Compound & Symmetry & System & Method & Volume [Å³ per atom] & measured \\
\hline
rock-salt NaBr & Fm-3m & at 2 GPa & PET-OMAD-S (machine-learned potential) & 24 & NaBr (Fm-3m) at ambient pressure: volume = 26.64 Å³/atom (diffraction) \\
ordered Ba$_{0.5}$Sr$_{0.5}$Cl$_{2}$ & P4/mmm, no. 123 & - & DFT (PBE) & 31 & - \\
CuAl3 & Cmmm & - & r2SCAN meta-GGA & 15 & - \\
HfNbCSi & P4/mmm, no. 123 & - & DFT (PBE) & 15 & - \\
wurtzite AlN & P63mc & +3% biaxial strain in the (0001) plane & DFT (PBE) & 11 & unstrained AlN (P63mc): volume = 10.43 Å³/atom (diffraction) \\
W2NiB2 & Immm & - & DFT (PBEsol) & 10 & - \\
Li$_{2}$AgIn & F-43m, no. 216 & - & DFT (PBEsol) & 17 & volume = 17.74 Å³/atom (diffraction) \\
cubic InP & F-43m, no. 216 & -1.5% biaxial strain in the (001) plane & GFN1-xTB (tight binding) & 26 & unstrained InP (F-43m): volume = 25.41 Å³/atom (diffraction) \\
TiTaNbC$_{3}$ & I4mm, no. 107 & - & DFT (PBEsol) & 11 & - \\
beta′-MgAg & - & at 5 GPa & EAM (force field) & 19 & MgAg (Pm-3m) at ambient pressure: volume = 18.00 Å³/atom (diffraction) \\
β-LiAl & Fd-3m, no. 227 & at 10 GPa & PET-MAD-S 1.6 (machine-learned potential) & 13 & - \\
hcp Os & - & - & DFT (PBEsol) & 14 & volume = 13.98 Å³/atom (diffraction) \\